Simulation summary

- monoclinic SnSi₂Ge₃ (space group Cc), under biaxial strain of +1.5% in the (001) plane: GFN1-xTB (tight binding) atomic volume 24.9 Å³ per atom
- Ni3Pb2S2 (space group R-3m), -1% biaxial strain in the (0001) plane: PBEsol atomic volume 17.0 Å³ per atom; vs measured: unstrained Ni3Pb2S2 (R-3m): volume = 17.51 Å³/atom (diffraction)
- L12 FeNi3 (space group Pm-3m): r²SCAN atomic volume 10.9 Å³ per atom; vs measured: volume = 11.14 Å³/atom (diffraction)
- monoclinic GaAlN₂ (space group Cm): PET-MAD-S 1.6 (machine-learned potential) atomic volume 10.9 Å³ per atom
- GaB5N4P2 (space group Amm2), at 4.5 GPa: PET-MAD-S 1.6+D3(BJ) (machine-learned potential) atomic volume 10.7 Å³ per atom
- wurtzite SiC, uniaxial [112̄0] strain of -2.25%: PBEsol atomic volume 10.2 Å³ per atom; vs measured: unstrained SiC (P63mc): volume = 10.34 Å³/atom (diffraction)
- monoclinic In₂ScAlO₆ (space group Cm): PET-OMat-S+D3(BJ) (machine-learned potential) atomic volume 12.0 Å³ per atom
- tetragonal Hf₅Co₄Ni (space group P4/mmm), under biaxial strain of +1% in the (001) plane: PBEsol atomic volume 15.2 Å³ per atom
- Cd2HfSnO6 (space group P4/m): PBEsol atomic volume 12.5 Å³ per atom
- InAlN2 (space group P3m1), -0.75% biaxial strain in the (0001) plane: SevenNet-0 (machine-learned potential) atomic volume 13.2 Å³ per atom
- Fe3CoNi2 (space group P4/mmm): PBE atomic volume 11.3 Å³ per atom
- hexagonal Co₂AgAu (space group P6̄m2), uniaxial [11̄00] strain of +2.25%: PBEsol atomic volume 14.1 Å³ per atom
- cubic LiIn (space group Pm3̄m): r²SCAN atomic volume 19.3 Å³ per atom; vs measured: LiIn (Fd-3m): volume = 19.53 Å³/atom (diffraction)
- HfRhGe (space group P-62m), at 2 GPa: PBEsol atomic volume 16.0 Å³ per atom
- BaPbZr2O6 (space group I4mm), +1% uniaxial strain along [100]: MACE-MPA-0 (machine-learned potential) atomic volume 15.4 Å³ per atom
- rhombohedral Si₃C₂ (space group R3m): GFN1-xTB (tight binding) atomic volume 13.1 Å³ per atom
- SnGeSe2 (space group Pmn21), -0.8% biaxial strain in the (010) plane: rev-vdW-DF2 atomic volume 25.0 Å³ per atom
- orthorhombic YSc₂N₃ (space group Immm): PBE atomic volume 12.6 Å³ per atom
- YAl2 (space group Fd-3m): RPBE atomic volume 20.8 Å³ per atom
- orthorhombic TiSnS₄ (space group Imma), at a pressure of 2 GPa: SevenNet-l3i5 (machine-learned potential) atomic volume 21.6 Å³ per atom
- monoclinic GdInGa₂O₆ (space group Cm): SevenNet-l3i5 (machine-learned potential) atomic volume 13.0 Å³ per atom
- antiperovskite Co₃InN, uniaxial [111] strain of -2%: PBE atomic volume 11.4 Å³ per atom
- cubic Au (space group Im3̄m): PBEsol atomic volume 17.0 Å³ per atom; vs measured: Au (Fm-3m): volume = 16.88 Å³/atom (293 K, diffraction)
- GaB2P3 (space group I-4m2): MS2 atomic volume 14.3 Å³ per atom